* Mn3Co4Ge in Cmcm: r2SCAN volume per atom 11.5 Å3/atom
* IrGe4 in P3_121, -1.5% biaxial strain in the (0001) plane: PBEsol volume per atom 16.9 Å3/atom
* MoF6 in R-3: vdW-DF2 volume per atom 13.2 Å3/atom [measured: MoF6 (Pnma): volume 14.84 Å³/atom (diffraction)]
* Au8Ag3 in C2/m, +3% biaxial strain in the (001) plane: EAM (force field) volume per atom 17.1 Å3/atom
* AgScSe2 in P3m1: PBEsol+U volume per atom 23.0 Å3/atom
* C14H14N4O4 in P-1: rVV10 volume per atom 9.2 Å3/atom [measured: volume 9.93 Å³/atom (298 K, diffraction)]
* AuAlTi2O6 in P4/mmm, at 12 GPa: r2SCAN volume per atom 10.4 Å3/atom
* GaAsS4 in I-4: r2SCAN volume per atom 24.1 Å3/atom
* Ag2Cu3Al5 in Cm: r2SCAN volume per atom 15.2 Å3/atom
* In2Al4P3Sb3 in P3m1: PET-OMAD-S (machine-learned potential) volume per atom 26.1 Å3/atom
* C3H6N10Te3 in P1, at 2 GPa: r2SCAN+D3(BJ) volume per atom 11.8 Å3/atom
* ZrTiFe2Ir2Ga2 in P-4m2, P-4m2 order with 67% unlike pairs: PET-OMat-S (machine-learned potential) volume per atom 14.3 Å3/atom
* Ti6ZnGa in Pm-3, +4.5% biaxial strain in the (001) plane: PBEsol volume per atom 16.6 Å3/atom
* D019 Ti3Al, -0.5% biaxial strain in the (11-20) plane: MACE-MPA-0+D3(BJ) (machine-learned potential) volume per atom 15.9 Å3/atom [measured: unstrained Ti3Al (P63/mmc): volume 16.72 Å³/atom (300 K, diffraction)]
* ZrFe2Sn in Fm-3m: MS-B86bl volume per atom 14.9 Å3/atom
* CaAg2 in Imma: r2SCAN volume per atom 23.1 Å3/atom [measured: volume 23.05 Å³/atom (diffraction)]